Computed values

According to r²SCAN, MnAgCuAl (space group F-43m) has a density of states N(E) averaged over approximately EF ± 0.2 eV of 0.335 states/eV per atom, a Fermi-surface average of vF of 8.360 10⁵ m/s, a near-EF spin polarization of -20.97 % and a maximum site-projected spin moment of 3.879 μ_B. At the EAM (force field) level, WMo3 (space group P2/m) (+1.5% uniaxial strain along [001]) shows a total energy per atom referenced to zero strain of 3.787 meV atom⁻¹ and a uniaxial normal stress (compression negative) of 5.114 GPa. At the PBEsol level, Mg3CoO6 (space group R-3) shows a cell volume per atom of 10.1 Å^3/atom. At the PBEsol+DMFT level, Pb2FeBiO6 (space group Fm-3m) shows a largest screened d-shell local moment in the paramagnetic phase of 4.516 μ_B and a largest unscreened (instantaneous) d-shell local moment of 4.570 μ_B. According to r²SCAN, In6PBi2Sb3 (space group Cm) (uniaxial strain ε = +3% along [001]) has a cell length a of 24.00 Å, a b-axis lattice constant of 4.558 Å, a c-axis length of 8.204 Å, a density ρ of 5.944 g/cm^3, an average nearest-neighbor distance ⟨dNN⟩ of 2.772 Å and a minimum first-shell distance around Sb of 2.810 Å. According to r²SCAN, Ba2RuPbS6 (space group P4/mmm) (under 4 GPa) has a density of states N(E) averaged over approximately EF ± 0.2 eV of 0.349 states/eV per atom and a maximum site-projected spin moment of 1.965 μ_B. At the TM level, rutile-type IrO2 shows a density of states N(E) averaged over approximately EF ± 0.2 eV of 0.499 states/eV per atom. At the r²SCAN level, Li2NbO3 (space group Immm) shows a cell volume per atom of 9.1 Å^3/atom. In the lab, Ni2In3 (P-3m1) shows a formation enthalpy of -103.6 kJ/mol (298.15 K, experimental value quoted from Schmid). According to MS1, Ni2In3 (space group P-3m1) (remark: doubtful: it includes the strain energy of another functional's geometry) has a heat of formation of -0.20 eV per atom. According to r²SCAN, Ta4Ru (space group I4/m) has a density of states N(E) averaged over approximately EF ± 0.2 eV of 0.590 states/eV per atom, a polycrystalline shear modulus in the Voigt-Reuss-Hill approximation of 80.91 GPa, an E_Hill of 217.3 GPa, an elastic stiffness coefficient c11 of 320.8 GPa, an elastic stiffness coefficient c12 of 170.1 GPa and an elastic stiffness coefficient c13 of 188.2 GPa. According to SOGGA, Ta3CrAl2C2 (space group P3m1) ((0001)-plane biaxial strain: +1%) has a cell volume per atom of 13.5 Å^3/atom. According to GAM, Cd3STe2 (space group P3m1) has a polycrystalline shear modulus in the Voigt-Reuss-Hill approximation of 13.18 GPa, an E_Hill of 34.96 GPa, an elastic stiffness coefficient c11 of 51.16 GPa, an elastic stiffness coefficient c12 of 26.37 GPa and an elastic stiffness coefficient c13 of 21.12 GPa. At the HISS level, CS2 (space group Pa-3) shows a theoretical minimum vertical band gap of 4.531 eV and a directional harmonic mean hole mass ⟨1/mh*⟩⁻¹ of 1.484 mₑ. At the HSE06 level, Sn2ZrS4Te2 (space group P-3m1) (at 6 GPa) shows a density of states N(E) averaged over approximately EF ± 0.2 eV of 0.190 states/eV per atom. According to LAK, YTiVIr2 (space group I-4m2) (remark: doubtful: it includes the strain energy of another functional's geometry) has a heat of formation of -0.86 eV per atom. According to r²SCAN, CdCr2VO6 (space group R3) (uniaxial strain ε = +2% along [11-20]) has a maximum site-projected spin moment of 2.576 μ_B and a uniaxial normal stress (compression negative) of 2.940 GPa. According to PET-OMat-S (machine-learned potential), Hf2TaCo9 (space group R-3m) has a lowest optical-branch frequency at the BZ center (negative for an imaginary mode) of 69.60 cm⁻¹. At the RPA@r2SCAN level, NbMoB2 (space group Amm2) shows a heat of formation of -0.68 eV per atom. According to r²SCAN, LaRuAuGa2 (space group P4/nmm) has a theoretical VBM–CBM gap of 0.00 eV. According to HSE06, BSb (space group P42/mnm) has a theoretical VBM–CBM gap of 1.19 eV. Experiment gives CuGa0.5Fe0.5O2 (alloy, delafossite, R-3m) an optical gap of 3.4 eV (film, direct). At the r2SCAN+rVV10 level, Cu2GaFeO4 (space group P-6m2) (+2.25% shear strain between [1-100] and [0001]) shows a theoretical VBM–CBM gap of 0.58 eV. According to rVV10, Sn6H16O4P2 (space group P-1) has a theoretical minimum vertical band gap of 2.129 eV. According to PET-OMAD-S (machine-learned potential), Au2CuIn (space group Fm-3m) (remark: without LO-TO splitting) has a highest optical phonon frequency at Γ of 147 cm⁻¹. At the optB86b-vdW level, TaIr3Al2 (space group P4/mmm) (at 10 GPa) shows a density of states N(E) averaged over approximately EF ± 0.2 eV of 0.258 states/eV per atom.